| Formula | Symmetry | System | Theory | Result | experiment |
|---|---|---|---|---|---|
| monoclinic WCo₂ | C2/m | - | HSE06 hybrid DFT | volume 11.7 Å³/atom | - |
| LaRuIrAsP | Imm2 | - | MS0 | density of states within about 0.4 eV of the Fermi level 0.457 states/eV per atom | - |
| alpha-cristobalite GeO₂ | P4₁2₁2 | - | DFT (PBEsol) | volume 14.9 Å³/atom | GeO2 (P42/mnm): volume = 9.22 Å³/atom (diffraction) |
| orthorhombic ZnSiO₃ | Ibam | under uniaxial strain of +2% in the [001] direction | DFT-LDA | calculated band gap 3.33 eV | - |
| orthorhombic Co₄Pd₃Ir | Immm | - | DFT (PBEsol) | spin polarisation near the Fermi level -38.09 %; largest spin moment on one atom 1.833 μB | - |
| trigonal In₆GaAlN₈ | P3m1 | -1.2% (0001) biaxial strain | PET-OMat-S (machine-learned potential) | volume 14.5 Å³/atom | - |
| YCu2BiO2Se2 | Cmm2 | - | r2SCAN meta-GGA | calculated band gap 1.37 eV | - |
| Sc3Si | Pm-3m | - | HSE12 | density of states within about 0.4 eV of the Fermi level 1.161 states/eV per atom | - |
| orthorhombic Nb₁₁W | Immm | under uniaxial strain of +1.5% in the [010] direction | HSE06 hybrid DFT | density of states within about 0.4 eV of the Fermi level 1.108 states/eV per atom | - |
| tetragonal SrCuIn₃ | I4mm | - | DFT-LDA | calculated band gap 0.00 eV | - |
| Ti4InSn | P-6m2 | - | SevenNet-0 (machine-learned potential) | lowest optical phonon at the zone centre (negative if imaginary) 24.95 cm⁻¹ | - |
| rhombohedral Ti₂VNi₃ | R3̄m | - | MS2 | density of states within about 0.2 eV of the Fermi level 1.320 states/eV per atom | - |
| cubic SrVS₃ | Pm3̄m | at the lattice parameters of SrSiS₃ | r2SCAN meta-GGA | bulk modulus 84 GPa | - |
| rhombohedral MgCdHg₂S₄ | R3m | - | PET-MAD-S 1.6+D3(BJ) (machine-learned potential) | elastic constant C44 11.86 GPa; Poisson's ratio (Hill average) 0.393; longitudinal speed of sound in a polycrystal 3.703 km/s; transverse speed of sound in a polycrystal 1.554 km/s; elastic Debye temperature 179.8 K | - |
| Nb2MnPd9 | P4/mmm | - | HSE06 hybrid DFT | calculated band gap 0.00 eV | - |
| orthorhombic Ir₂PtNi | Cmcm | - | PBEsol+DMFT | largest lasting moment of a d shell in the paramagnet 0.160 μB; largest instantaneous moment of a d shell 1.069 μB; mass enhancement of the quasiparticles 1.173 | - |
| rhombohedral MnCu₂TeO₆ | R3 | -0.75% (0001) biaxial strain | HSE06 hybrid DFT | net moment 0.30 μB/atom | - |
| monoclinic TaW₃S₅Te₃ | Pm | - | r²SCAN+D3(BJ) | energy of formation -0.69 eV/atom | - |
| monoclinic C₁₆H₂₈AgN₂O₂ | C2/c | - | rVV10 | lowest optical phonon at the zone centre (negative if imaginary) 21.79 cm⁻¹ | - |
| Ga3Sn5 | Pmmm | - | DFT-LDA | energy of formation 0.05 eV/atom | - |
| 21R-SiC | - | - | revTPSS | hole mass (harmonic mean over directions) 0.617 m_e | SiC (α, hexagonal, P63mc): hole mass = 1 m_e |
| monoclinic SiF₄ | C2/c | - | HSE06+D3 | density 2.296 g/cm³; mean distance to the nearest neighbour 1.564 Å; β of the conventional cell 116.9 °; mean distance from the Si site to its 4 nearest neighbours 1.564 Å | SiF4 (I-43m): density = 2.18 g/cm³ |
| rhombohedral Sr₂N | R3̄m | - | r²SCAN+D3(BJ) | lowest optical phonon at the zone centre (negative if imaginary) 103.1 cm⁻¹ | - |
| tetragonal Cs₂NaSbO₄ | I4̄ | pressure: 2 GPa | PET-OMat-S (machine-learned potential) | volume 21.4 Å³/atom | - |